compound & symmetry & functional & volume [Å³/atom] & measured \\
\hline
orthorhombic copper cadmium tin sulfide (Cu$_2$CdSnS$_4$) & Pmn2$_1$, orthorhombic & r2SCAN & 21.2 & - \\
GaAl4 & R-3m & r2SCAN & 16.1 & - \\
orthorhombic hafnium vanadium boride (HfV$_2$B$_4$) & Immm, orthorhombic & r2SCAN & 9.4 & - \\
rhombohedral sodium promethium terbium sulfide (Na$_4$PmTb$_3$S$_8$) & R$\bar{3}$m, rhombohedral & r2SCAN & 23.1 & - \\
rhombohedral Au-Sn-Bi compound Au$_2$SnBi & R3m, rhombohedral & r2SCAN+rVV10 & 24.3 & - \\
monoclinic BaNbO$_2$(AsO$_4$) & P2$_1$/c, monoclinic & r2SCAN & 15.6 & - \\
La6PdZn & I4/mmm & r2SCAN & 31.9 & - \\
NbCo & Pnma & r2SCAN & 14.3 & - \\
SrRhPdGa2 & I-4m2 & r2SCAN & 19.5 & - \\
monoclinic thulium molybdenum oxide (Tm$_2$MoO$_6$) & C2/c, monoclinic & r2SCAN & 12.2 & volume = 12.45 Å³/atom (diffraction) \\
tetragonal V-Cr-Ga compound V$_4$Cr$_3$Ga & P4/mmm, tetragonal & r2SCAN & 13.0 & - \\
orthorhombic Ta-Mn-Ru compound Ta$_4$MnRu$_3$ & Pmmm, orthorhombic & r2SCAN & 15.4 & - \\